Calculated properties

At the DFT-LDA level, K2S (Fm-3m) shows a Hill shear modulus of 11.16 GPa, an aggregate Young's modulus Y (VRH) of 29.27 GPa, a C11 of 43.10 GPa, a C12 of 17.20 GPa and a C44 of 10.11 GPa. At the GW (G0W0@PBE) level, Ga3AlP3As (Cm) shows a theoretical smallest direct gap of 2.294 eV. At the DFT (PBEsol) level, HfVO4 (Pc) shows a unit-cell parameter a of 5.522 Å, a length of lattice vector b of 4.691 Å, a unit-cell parameter c of 5.541 Å, a density ρ of 7.399 g cm⁻³, a mean nearest-neighbor separation of 1.937 Å and a conventional unit cell angle β of 113.4 °. At the DFT (PBE) level, GdAgS2 (R3m) (-3.6% biaxial strain in the (0001) plane) shows a volume of 26.3 Å³ per atom. Experimentally, unstrained GdAgS2 (P21) has a volume of 22.65 Å³/atom (diffraction). At the PET-OMat-S (machine-learned potential) level, TaOsAgZn (P4mm) (under 8 GPa) shows a volume of 15.5 Å³ per atom. According to PBEsol+D3(BJ), rocksalt GeC (Fm-3m) has a volume of 10.0 Å³ per atom. At the PBE+U level, Rb2K4Mn2O5 (P42/mnm) shows a unit-cell parameter a of 6.925 Å and a unit-cell parameter c of 12.22 Å. At the DFT (PBE) level, GeSi3O8 (P3m1) shows a reciprocal of the direction-averaged inverse hole effective mass of 1.673 m₀. According to DFT (PBEsol), Ba2ZrTiO6 (P4/mmm) (-1% strain applied along the [001] axis) has an effective mass of electrons of 0.59 m₀. At the PW91 level, ordered Sc0.5In0.5N (P4/mmm) shows a volume of 12.2 Å³ per atom. At the DFT (PBE) level, MgAgCdSn (F-43m) shows a density of states N(E) averaged over approximately E_F ± 0.2 eV of 0.473 states/eV per atom and a mean magnitude of the group velocity on the Fermi surface of 10.61 10⁵ m/s. According to DFT (PBE), AuSn8Sb (C222) (under biaxial strain of +2.25% in the (001) plane) has a density of states N(E) averaged over approximately E_F ± 0.2 eV of 0.488 states/eV per atom, a strain energy per atom of 5.241 meV/atom and an average in-plane stress (tensile positive) of 1.277 GPa.